Computed values

We ran HSEsol+SOC on Mg3Si2Zn4 (P-62m) and found that its density of states within about 0.2 eV of the Fermi level is 0.316 states/eV per atom.

We ran mBEEF on Ir2Ta (Fd-3m) and found that its energy of formation is -0.27 eV/atom.

When S3Sc2 (Fddd) (uniaxially strained by +1.6% along [001], zero transverse strain) is calculated with LC-ωPBE, the theoretical smallest direct gap is 6.803 eV. Measurements on unstrained S3Sc2 (Fddd) find a band gap of 2.53 eV (powder, diffuse reflection spectroscopy).

When BCd2FO3 (R-3c) is calculated with optB88-vdW (remark: doubtful: it includes the strain energy of another functional's geometry), the energy of formation is -1.87 eV/atom.

We ran r2SCAN meta-GGA on Cl5K3Mn (I4/mcm) (ferromagnetic (101) sheets with alternating magnetization) and found that its net moment is 0.00 μB/atom.

When NbNi7 (P-6m2) is calculated with GGA-PBEsol, the density of states within about 0.2 eV of the Fermi level is 1.407 states/eV per atom, the shear modulus (Hill average) is 86.65 GPa, the Young's modulus (Hill average) is 231.0 GPa, the elastic constant C11 is 357.8 GPa, the elastic constant C12 is 180.7 GPa and the elastic constant C13 is 148.4 GPa.

We ran optB88-vdW on C13H16Ru (P-1) (at p = 6 GPa) and found that its theoretical smallest direct gap is 3.028 eV.

We ran r2SCAN meta-GGA on CoLaO3 (P4/mbm) and found that its density is 7.415 g/cm³, its mean distance to the nearest neighbour is 2.036 Å, its lattice constant a is 5.362 Å, its lattice constant c is 3.829 Å and its mean distance from the Co site to its 6 nearest neighbours is 1.912 Å. When CoLaO3 (R-3c) is measured, the density is 7280 kg/m³ (298 K, theoretical density from lattice constants).